* Ge5SiN8 (Pm, #6), (001) in-plane biaxial strain of -2.4%: GGA-PBEsol lattice constant a 7.782 Å, lattice constant b 2.981 Å, lattice constant c 8.056 Å, density 5.103 g/cm³, mean distance to the nearest neighbour 1.791 Å, shortest distance from N to its first shell of neighbours 1.736 Å
* MnCo2Ni (Pmm2, #25): GGA-PBE volume 11.1 Å³/atom
* As2S3, sheet, fixed As2Se3 cell: PBE0@PBE theoretical band gap 1.91 eV
* VW3 (Cmmm, #65): PET-OMAD-S (machine-learned potential) shear modulus (Hill average) 104.0 GPa, Young's modulus (Hill average) 275.9 GPa, Poisson's ratio (Hill average) 0.326, longitudinal speed of sound in a polycrystal 4.927 km/s, transverse speed of sound in a polycrystal 2.504 km/s, elastic Debye temperature 338.2 K
* MnSnTa2O8 (C2/m, #12), moments aligned ferromagnetically: vdW-DF-cx formation energy -2.35 eV/atom
* InSbSeTe2, sheet: GGA-PBE (remark: doubtful) ionization potential 5.57 eV
* MoS2, sheet, biaxial strain ε_∥ = +2%: non-SCC DFTB+LJ (tight binding) energy relative to the unstrained cell 16.36 meV/atom, mean in-plane stress, positive in tension 4.094 N/m
* In3Al3As2Sb4 (Cm, #8), +0.75% strain applied along the [001] axis: SevenNet-0 (machine-learned potential) energy relative to the unstrained cell 0.240 meV/atom, uniaxial stress, positive in tension 0.335 GPa
* NaGaSeTe (P4/mmm): PET-OMAD-S (machine-learned potential) elastic constant C11 41.15 GPa, elastic constant C12 68.32 GPa, elastic constant C13 16.92 GPa, elastic constant C33 110.1 GPa, elastic constant C44 9.78 GPa
* stishovite (SiO2) (P42/mnm, #136): revTPSS theoretical band gap 5.49 eV [lab value: optical gap = 8.75 eV (single crystal, 290 K, optical absorption threshold)]
* AuAg2Sn (P3m1, #156): GGA-PBE volume 20.1 Å³/atom
* tetragonal BaNi2As2, uniaxial strain ∥ [001]: +2%, transverse dimensions constant: GGA-PBE theoretical band gap 0.00 eV [lab value: unstrained BaNi2As2 (I4/mmm): band gap = 0 eV (metallic, no gap)]
* MgZn4CoO6 (P3m1, #156): MACE-MPA-0 (machine-learned potential) (remark: not the ground state) shear modulus (Hill average) 40.83 GPa, Young's modulus (Hill average) 110.8 GPa, elastic constant C11 189.5 GPa, elastic constant C12 109.9 GPa, elastic constant C13 93.52 GPa, elastic constant C33 187.2 GPa
* MnS2 (Pa-3, #205), AFM stacking of FM (001) layers: GGA-PBEsol density 4.894 g/cm³, mean distance to the nearest neighbour 2.264 Å [lab value: MnS2 (hauerite (pyrite type), Pa-3): density = 3.463 g/cm³ (natural mineral, specific gravity)]
* Y6TaNbO14 (C2/m, #12), +1.5% biaxial strain parallel to (010), zero out-of-plane strain: r²SCAN theoretical band gap 3.37 eV
* BaSrZrPbO6 (Pmmm, #47): GGA-PBE electron effective mass 0.29 m_e